## CuSc3P2Te2 in P-4m2
HISS results
volume: 26.5 Å³/atom

## body-centered cubic sulfur hexafluoride, at 2 GPa
rVV10 results
remark: without LO-TO splitting
highest zone-center phonon: 807 cm-1

## ZnGeAs2 in I-42d, on the lattice of ZnGeP2
DFT-PBEsol results
remark: without LO-TO splitting
highest zone-center phonon: 317 cm-1
observed: unstrained ZnGeAs2 (I-42d): highest zone-centre phonon 276 cm⁻¹ (room-temperature micro-Raman)

## GeSi$_5$Sn$_2$ in Pm
DFT-PBEsol results
shear modulus (Hill average): 41.17 GPa
Young's modulus (Hill average): 103.3 GPa
Poisson's ratio (Hill average): 0.254
Vickers hardness (empirical estimate): 6.216 GPa
longitudinal speed of sound in a polycrystal: 5.622 km/s
transverse speed of sound in a polycrystal: 3.227 km/s

## Hg4AsP7 in P1
HISS results
energy of mixing from HgP2 and HgAs2 in the Pna21 structure: 8.841 meV/atom

## As$_4$La$_3$Y in Cmmm
hybrid DFT (HSE06) results
remark: without LO-TO splitting
highest zone-center phonon: 185 cm-1

## CsGeP in P3m1
DFT-PBEsol results
calculated band gap: 0.28 eV

## TaNb2N3 in P4/mmm
MACE-MPA-0 (machine-learned potential) results
formation energy: -0.75 eV/atom

## Ba$_2$Cu$_2$HfS$_5$ in C2/m
MACE-MPA-0 (machine-learned potential) results
volume: 22.8 Å³/atom

## red lead in Pbam, +1.5% uniaxial strain along [010]
DFT (r2SCAN) results
remark: without LO-TO splitting
highest zone-center phonon: 512 cm-1
observed: unstrained Pb3O4 (minium, P42/mbc): highest zone-centre phonon 548 cm⁻¹ (powder, 295 K, micro-Raman)

## IrGaS in Pmn21
SOGGA results
hole mass (harmonic mean over directions): 0.309 m_e
shear modulus (Hill average): 92.50 GPa
Young's modulus (Hill average): 232.8 GPa
Poisson's ratio (Hill average): 0.258
longitudinal speed of sound in a polycrystal: 5.240 km/s

## B$_3$V in R$\bar{3}$m
PET-MAD-S 1.6 (machine-learned potential) results
remark: without LO-TO splitting
highest zone-center phonon: 993 cm-1

## BaBiCaO$_6$Sb in R3
DFT (r2SCAN) results
lattice constant a: 5.994 Å
lattice constant c: 14.42 Å
density: 6.708 g/cm³
mean distance to the nearest neighbour: 2.134 Å

## AgBeNaSe$_4$Si in I$\bar{4}$, -1.6% uniaxial strain along [110]
DFT-PBEsol results
volume: 22.4 Å³/atom

## Ta$_2$V in I4/mmm
DFT-PBEsol results
density of states within about 0.2 eV of the Fermi level: 1.501 states/eV per atom
mean Fermi velocity: 4.034 10⁵ m/s
shear modulus (Hill average): 57.25 GPa
Young's modulus (Hill average): 157.0 GPa
elastic constant C11: 294.2 GPa
elastic constant C12: 147.2 GPa

## B$_3$Ca$_4$LaO$_{10}$ in Cm, at 10 GPa
GW (G0W0@HSE06) results
calculated band gap: 7.39 eV

## Cl$_6$LiRbSn in P312, at 2 GPa
DFT (r2SCAN) results
remark: without LO-TO splitting
highest zone-center phonon: 338 cm-1

## AlAs$_3$In$_3$Sb in R3m
DFT-PBEsol results
volume: 28.4 Å³/atom

## MgIr2Ga in P4/mmm, +1.5% biaxial strain in the (100) plane, other dimensions held
SCAN+rVV10 results
density of states within about 0.2 eV of the Fermi level: 0.277 states/eV per atom
mean Fermi velocity: 8.881 10⁵ m/s
energy relative to the unstrained cell: 9.560 meV/atom
mean in-plane stress, positive in tension: 7.293 GPa

## Cd$_3$Mg$_2$S$_4$Se in R3m, -1.5% biaxial strain in the (10-10) plane
DFT (r2SCAN) results
energy relative to the unstrained cell: 2.862 meV/atom
mean in-plane stress, positive in tension: -1.222 GPa

## GeNaP in R3m
SCAN results
electron effective mass: 0.28 m_e

## D03 triiron aluminide, +3.6% biaxial strain in the (111) plane, other dimensions held
PET-OMat-S (machine-learned potential) results
energy relative to the unstrained cell: 30.65 meV/atom
mean in-plane stress, positive in tension: 10.83 GPa

## InNZr$_2$ MAX phase, +1.5% biaxial strain in the (0001) plane, other dimensions held
DFT-PBEsol results
remark: without LO-TO splitting
highest zone-center phonon: 505 cm-1

## MnPbPd$_2$ in Fm$\bar{3}$m, +1.2% biaxial strain in the (001) plane
LAK results
volume: 18.8 Å³/atom